First-principles data

Within r2SCAN+rVV10, InP(100) with a SrS(100) overlayer is found to have a work of interfacial separation of 0.773 J/m2, a shortest distance across the interface of 2.69 angstrom and an interface dipole potential step ΔV of -1.38 eV.
Within r2SCAN+rVV10, P43212 ZnP2(001) on P-3m1 La2O2Se(0001) is found to have a work of interfacial separation of 0.837 J/m2, a shortest distance across the interface of 1.97 angstrom and an interface dipole potential step ΔV of 1.26 eV.
RuY$_{4}$As$_{3}$ in Pm$\bar{3}$m was studied in r²SCAN, where its magnetic moment equals 0.12 Bohr magnetons per atom.
KZnF$_{3}$(100) with a Fe(100) overlayer was studied in r2SCAN+rVV10 (remark: this method failed a lab check: work of separation), where its work of interfacial separation equals 1.56 J/m2.
Within r²SCAN, SiO$_{2}$ in R$\bar{3}$m is found to have a calculated minimum direct band gap of 5.95 eV. Experiment gives SiO2 (P42/mnm) an optical gap of 8.75 eV (single crystal, 290 K, optical absorption threshold).
Within r2SCAN+rVV10 with HSE06 band edges, CaNb$_{2}$O$_{4}$(100) on a BaSnO$_{3}$(110) substrate, coincidence cell 2 is found to have a valence band lineup (film measured from the substrate) of 3.22 eV and a conduction band lineup (film measured from the substrate) of 2.73 eV.
Rb$_{2}$TeCl$_{6}$(110) with a Cu(110) overlayer was studied in r2SCAN+rVV10, where its shortest distance across the interface equals 2.24 angstrom and its interface dipole potential step ΔV equals 0.594 eV.
P4/mbm V3B2(100) on P42/mnm GeO2(110) was studied in r2SCAN+rVV10 (remark: this method failed a lab check: work of separation), where its work of interfacial separation equals 3.03 J/m2.
Within r2SCAN+rVV10, CuGaSe$_{2}$(110) with a SrSnO$_{3}$(001) overlayer is found to have a work of interfacial separation of 1.14 J/m2, a shortest distance across the interface of 1.89 angstrom and an interface dipole potential step ΔV of -0.974 eV.
Within r2SCAN+rVV10, Te$_{2}$SeO$_{7}$ in Pmn2$_{1}$ is found to have an incompressibility of 35 GPa.
TeO$_{3}$ in P6$_{3}$22 was studied in r2SCAN+rVV10, where its ΔH$_{f}$ equals -0.95 eV per atom. When TeO3 (R-3c) is measured, the formation enthalpy is -348 kJ/mol, or -0.902 eV/atom (298 K).
Within r2SCAN+rVV10, P63mc GaN(10-10) on F-43m SiC(111)B is found to have a shortest distance across the interface of 1.61 angstrom.